[LDA (VWN)] hafnium trisulphide (HfS3) [P21/m, monoclinic]: calculated smallest direct gap = 0.996 eV [observed: HfS3 (monoclinic ZrSe3-type, P21/m): smallest direct gap = 2.3 eV (nanostructure, UV-vis-NIR absorption)]
[r2SCAN] Cs2PtCl2Br2 [Pmm2, orthorhombic], (001)-plane biaxial strain: -1%: longest distance from Cs to its first shell of neighbours = 3.698 Å, strain normal to the (001) plane = 0.724 %
[PBEsol] Cd2SeTe [Pmmn, orthorhombic]: formation energy = -0.33 eV per atom
[r2SCAN] strontium metatantalate (SrTa2O6) [C2/m, monoclinic], +3.6% shear, axes [100] and [010]: static dielectric constant = 12.3 [observed: unstrained SrTa2O6 (phase not stated): static permittivity = 110]
[PBE0] B2NP [R3m], +4.5% biaxial strain in the (10-10) plane, other dimensions held: calculated smallest direct gap = 2.304 eV
[PBEsol] CaZrIr2 [P4/mmm, tetragonal], (001)-plane biaxial strain: -4.5%: lowest optical phonon at the zone centre (negative if imaginary) = 87.44 cm⁻¹
[PET-MAD-S 1.6 (machine-learned potential)] CaLu2SbN [P4/mmm, tetragonal]: elastic constant C44 = 38.60 GPa, Poisson's ratio (Hill average) = 0.267, longitudinal speed of sound in a polycrystal = 4.112 km/s, transverse speed of sound in a polycrystal = 2.320 km/s, elastic Debye temperature = 277.6 K
[HSE06] Ca2PtInN [P4/mmm]: volume = 19.7 Å³ per atom
[PBEsol] LuGe2TaO8 [I-4]: static dielectric constant = 20.9
[r²SCAN+SOC] Ti2NAs [R3m, rhombohedral]: volume = 12.8 Å³ per atom
[PBEsol+D3(BJ)] B3As2Sb [I-4m2, tetragonal], (001)-plane biaxial strain: +1%: calculated band gap = 0.77 eV
[PBEsol] CaBi2ZrO6 [R3]: calculated band gap = 3.15 eV
[HSE06+D3(BJ)] ZrTiSnS6 [P3m1, trigonal], [11-20] axis strained uniaxially by +2%: volume = 20.6 Å³ per atom
[r²SCAN+D3(BJ)] La2WN4 [Fddd, orthorhombic]: formation energy = -1.44 eV per atom
[PET-MAD-S 1.6+D3(BJ) (machine-learned potential)] HgZn5Te6 [P3m1, trigonal] (remark: without LO-TO splitting): highest zone-center phonon frequency = 206 cm⁻¹
[rev-vdW-DF2] BaCu2GeSe4 [I222, orthorhombic], (001)-plane biaxial strain: -0.75%: volume = 26.3 Å³ per atom
[r2SCAN] Zr4C3N [Pm-3m, cubic]: formation energy = -1.33 eV per atom
[PET-MAD-S 1.6 (machine-learned potential)] NbZn [P4/mmm, tetragonal]: lowest optical phonon at the zone centre (negative if imaginary) = 168.4 cm⁻¹
[MS0] TlMgCuS2 [P2/c, monoclinic], under an applied pressure of 1.5 GPa: calculated band gap = 1.73 eV
[r²SCAN+D4] Ga3AlP4 [I-42m, tetragonal]: mean electronic relative permittivity = 8.775, long-wavelength refractive index (mean over directions) = 2.962
[PBEsol] Lu2OSeF2 [R-3m, rhombohedral]: volume = 14.5 Å³ per atom
[MS-PBEl] MnNiGa [P63/mmc, hexagonal]: density of states within about 0.2 eV of the Fermi level = 0.631 states/eV per atom, spin polarisation near the Fermi level = -31.56 %, largest spin moment on one atom = 3.352 μB
[HISS] MnFeZn4 [P4/mmm], +1.6% uniaxial strain along [100], other dimensions held: net magnetic moment = 1.20 μB per atom
[LDA] Ba5SSe4 [Immm, orthorhombic] (remark: doubtful): mean electron effective mass = 0.37 electron masses
[CHGNet 0.3.0+D3(BJ) (machine-learned potential)] YInO3 [Pnma], +3% biaxial strain in the (001) plane (remark: without LO-TO splitting): highest zone-center phonon frequency = 598 cm⁻¹ [observed: unstrained YInO3 (P63cm): highest zone-centre phonon = 611 cm⁻¹ (powder, 295 K, Raman)]
[LDA] CuAl [Amm2, orthorhombic]: density of states within about 0.2 eV of the Fermi level = 0.277 states/eV per atom
[r²SCAN+D3(BJ)] CaB2ZrS3O3 [P1, triclinic] (remark: doubtful: it includes the strain energy of another functional's geometry): formation energy = -2.22 eV per atom
[SCAN] C11b Cr2Al [I4/mmm, tetragonal], [100] axis strained uniaxially by +1%: density of states within about 0.2 eV of the Fermi level = 0.729 states/eV per atom, mean Fermi velocity = 3.214 10⁵ m/s, energy relative to the unstrained cell = 1.326 meV/atom, uniaxial stress, positive in tension = 3.080 GPa
[PET-OMat-S (machine-learned potential)] Pb4CdSTe4 [R-3m]: shear modulus (Hill average) = 13.49 GPa, Young's modulus (Hill average) = 36.42 GPa, elastic constant C11 = 56.73 GPa, elastic constant C12 = 34.59 GPa, elastic constant C13 = 30.63 GPa, elastic constant C33 = 59.74 GPa
[PBEsol] Sr2Bi2O7 [Imma], +1% biaxial strain in the (010) plane (remark: without LO-TO splitting): highest zone-center phonon frequency = 643 cm⁻¹
[DD-RSH-CAM] NaAgF2 [P63/mmc, hexagonal]: calculated smallest direct gap = 7.038 eV
[HISS] Co2Si [Fm-3m]: density of states within about 0.4 eV of the Fermi level = 0.512 states/eV per atom